Simulation summary

PET-OMAD-S+D3(BJ) (machine-learned potential) run on monoclinic SnSSe (space group C2/m, no. 12), uniaxial strain ε = -0.5% along [010] finished: volume = 22.4 Å³/atom
MS2 run on rhombohedral ZnSiN2 (zinc silicon nitride) (space group R3m, no. 160), external pressure of 5 GPa finished: volume = 10.1 Å³/atom
GFN1-xTB (tight binding) run on lonsdaleite germanium, biaxially strained by -2.4% in the (10-10) plane finished: volume = 23.7 Å³/atom; vs expt.: unstrained Ge (Fd-3m): volume = 22.63 Å³/atom (diffraction)
RPBE+D3 run on trigonal ordered AlSe0.25S0.75 (space group P3m1, no. 156) finished: volume = 22.8 Å³/atom
PET-OMat-S (machine-learned potential) run on Ni4SiGe3 (space group Pmn21), +3% uniaxial strain along [001] finished: volume = 13.4 Å³/atom
PET-OMat-S (machine-learned potential) run on rhombohedral NiAg (space group R-3m, no. 166), external pressure of 1.5 GPa finished: volume = 14.1 Å³/atom
DFT-PBEsol run on trigonal KAgCl2 (potassium dichloroargentate) (space group P-3m1, no. 164) finished: volume = 24.6 Å³/atom
DFT-PBEsol run on L12 Fe3Pd finished: volume = 12.3 Å³/atom; vs expt.: volume = 13.91 Å³/atom (diffraction)
MEAM (force field) run on tetragonal Mn2FeNi (space group P4/mmm, no. 123) finished: volume = 11.9 Å³/atom
DFT-PBE run on Ti4AlN3 MAX phase finished: volume = 11.4 Å³/atom; vs expt.: volume = 11.33 Å³/atom (diffraction)
DFT-PBEsol run on Nb3Sn (space group Pm-3m) finished: volume = 18.1 Å³/atom; vs expt.: Nb3Sn (Pm-3n): volume = 18.49 Å³/atom (diffraction)
DFT-PBEsol run on tetragonal Zn2LaTaN4 (space group I-4m2, no. 119) finished: volume = 12.9 Å³/atom
DFT (LDA) run on h-boron nitride (space group P6_3/mmc, no. 194), uniaxial strain ε = -1.6% along [11-20] finished: volume = 8.6 Å³/atom; vs expt.: unstrained BN (P63/mmc): volume = 9.04 Å³/atom (diffraction)
DFT-PBEsol run on tetragonal SrCu2Sb2 (space group P4/nmm, no. 129), biaxially strained by -1% in the (001) plane finished: volume = 21.6 Å³/atom
DFT-PBEsol run on AgCu3O2 (space group Cmce), +1% uniaxial strain along [100] finished: volume = 13.9 Å³/atom
DFT-PBE run on hexagonal ZrCrNi2B2 (space group P-62m, no. 189) finished: volume = 10.8 Å³/atom
DFT-PBE run on Hf2TiN2O (space group I4/mmm) finished: volume = 11.0 Å³/atom
PET-MAD-S 1.6 (machine-learned potential) run on rhombohedral In2PBi (space group R3m, no. 160) finished: volume = 31.6 Å³/atom
MACE-MPA-0 (machine-learned potential) run on rhombohedral RbBiSe2 (space group R-3m, no. 166) finished: volume = 33.1 Å³/atom
PET-OMat-S (machine-learned potential) run on tetragonal YCu2Ge2 (space group I4/mmm, no. 139) finished: volume = 17.0 Å³/atom
DFT-r2SCAN run on trigonal Zr3Nb3C4 (space group P3m1, no. 156) finished: volume = 14.6 Å³/atom
DFT-PBEsol run on antifluorite K2PtCl6 (space group Fm-3m) finished: volume = 25.4 Å³/atom; vs expt.: volume = 25.24 Å³/atom (120 K, diffraction)
PET-OMat-S (machine-learned potential) run on Hf2ZrC2N (space group P3m1), +1.2% biaxial strain in the (0001) plane finished: volume = 12.6 Å³/atom
DFT-PBEsol run on monoclinic LiGeTaO5 (space group C2/c, no. 15) finished: volume = 12.6 Å³/atom; vs expt.: volume = 12.59 Å³/atom (diffraction)
DFT-PBEsol run on rhombohedral La3ScO6 (space group R3, no. 146) finished: volume = 15.4 Å³/atom
DFT-PBE run on Zr2Fe3Ga (space group P63/mmc) finished: volume = 14.9 Å³/atom
PET-OMat-S+D3(BJ) (machine-learned potential) run on wurtzite zinc telluride finished: volume = 28.2 Å³/atom; vs expt.: volume = 27.59 Å³/atom (diffraction)
RPBE run on cubic BiSn (space group Fm-3m, no. 225), uniaxial strain ε = +2% along [110] finished: volume = 33.3 Å³/atom
DFT-PBE run on B20 cobalt monosilicide (space group P2_13, no. 198) finished: volume = 11.0 Å³/atom
MACE-MPA-0 (machine-learned potential) run on rhombohedral InGaAl2Se6 (space group R3, no. 146) finished: volume = 22.9 Å³/atom
PBE+D3(BJ) run on trigonal PtSnSSe3 (space group P3m1, no. 156) finished: volume = 21.9 Å³/atom
PBE+D3(BJ) run on W2MoReSe8 (space group P3m1), at 4 GPa finished: volume = 18.4 Å³/atom